## tetragonal Ba1 F12 P2 [P-4m2]
r2SCAN+rVV10 results
calculated electronic band gap: 8.55 eV

## CdSnSbAs [Cc]
r2SCAN+rVV10 results
shear modulus: 22 GPa
Young modulus: 59 GPa

## tetragonal Al1 Ba3 O5 [I4/mcm]
DFT (r2SCAN) results
cell volume per atom: 16.9 Å³/atom

## orthorhombic In4 Rh2 Zr5 [Pbam]
DFT (r2SCAN) results
cell volume per atom: 20.6 Å³/atom
experimental value: volume = 20.23 Å³/atom (diffraction)

## hexagonal B1 Sn3 Zr5 [P6₃/mcm], (0001) face
DFT (r2SCAN) results
γ_surf: 1.65 J/m²

## α-PbO2-type TiO₂
DFT (r2SCAN) results
E_form: -3.32 eV/atom
experimental value: TiO2 (phase not stated): formation enthalpy = -944.7 kJ/mol (298 K)

## orthorhombic Br1 Ca1 S2 Sb1 [Pnma]
r2SCAN+rVV10 results
cell volume per atom: 26.4 Å³/atom

## orthorhombic Ca3 Cr2 O7 [Cmc2₁]
DFT (r2SCAN) results
compression modulus: 166 GPa

## triclinic F44 Pa4 Sr7 W1 [P1]
DFT (r2SCAN) results
remark: the magnetic order is undecided
net magnetization: 0.04 μ_B/atom

## monoclinic As1 Bi2 S2 [C2/m]
hybrid DFT (HSE06) results
calculated lowest direct bandgap: 0.63 eV
calculated electronic band gap Eg with SOC included: 0.07 eV

## Cs4ZrTe4 [P-1]
r2SCAN+rVV10 results
calculated electronic band gap: 2.45 eV

## chalcopyrite ZnGeSb₂, (211) face
DFT (r2SCAN) results
γ_surf: 0.60 J/m²